Calculated properties

compound & space group & case & functional & calculated band gap [eV] & measured \\
\hline
Y6Cu3I25 (yttrium copper iodide) & Cm & - & hybrid DFT (HSE06) & 1.5 & - \\
CaAl2SiO6 & P21/c & - & DD-r2SCANH & 8.8 & - \\
potassium lanthanum tetrafluoride (KLaF4) & P4/mmm & - & DD-r2SCANH with spin-orbit coupling & 12.2 & - \\
Be10P2Se7 & P3m1 & - & r2SCAN+rVV10 & 1.8 & - \\
lithium zinc thiophosphate (LiZnPS4) & I-4 & start: HSE06 & G₀W₀@HSE06 with spin-orbit coupling & 4.8 & optical gap 3.38 eV (at an unstated temperature) \\
GeAs2Te4 & R-3m & - & hybrid DFT (HSE06) & 0.5 & - \\
rubidium tribromide (RbBr3) & I4/mcm & - & DD-r2SCANH with spin-orbit coupling & 3.8 & - \\
strontium tetrafluoroberyllate (SrBeF4) & P21/c & - & DD-r2SCANH with spin-orbit coupling & 13.7 & - \\
Sr5Ag6Te2 (strontium silver telluride) & R-3m & - & DFT-PBE & 0.0 & - \\
NaSn5 intermetallic & Pmmm & - & DFT (r2SCAN) & 0.0 & - \\
NaInTe & Cmcm & - & hybrid DFT (HSE06) & 0.4 & - \\
Li4Ge3Te6 & C2 & - & hybrid DFT (HSE06) & 1.1 & - \\